- Cs₂NaInCl₆ (Fm3̄m, #225), using the Cs₂AgInCl₆ cell parameters: PBEsol+D4 (remark: without LO-TO splitting) highest Γ-point phonon frequency 302 cm⁻¹; vs experiment: unstrained Cs2NaInCl6 (Fm-3m): highest zone-centre phonon = 292 cm⁻¹ (powder, Raman spectroscopy)
- Ca₂PtRh₃ (R3̄m, #166): r2SCAN ρλ along the c-axis 12.07 10⁻¹⁶ Ω m²
- herzenbergite (SnS), biaxial ε∥ = +3%, (100) plane: r2SCAN average volume per atom 26 A^3/atom; vs experiment: unstrained SnS (Pnma): volume = 24.54 Å³/atom (diffraction)
- B-Ta2O5 (C2/c), -1% biaxial strain in the (001) plane: PBEsol (remark: without LO-TO splitting) highest Γ-point phonon frequency 949 cm⁻¹